First-principles data

At the PW91 level, an ultrathin sheet of moly disulfide (MoS<sub>2</sub>) (+0.8% in-plane uniaxial strain perpendicular to the shortest lattice vector) shows a calculated min. direct gap of 1.647 eV.

At the HSE06@PBE level, Ge<sub>2</sub>S<sub>5</sub>SiSn [Cm] shows a calculated min. direct gap of 1.704 eV.

At the SCAN level, BGa<sub>2</sub>InN<sub>4</sub> [P3m1] shows a calculated min. direct gap of 1.238 eV.

According to PBE+D3(BJ), CsCl-type silver monochloride has a calculated min. direct gap of 2.407 eV. Experimentally, AgCl (Fm-3m) has a smallest direct gap of 5.1 eV (roughly, at an unstated temperature, from the absorption edge).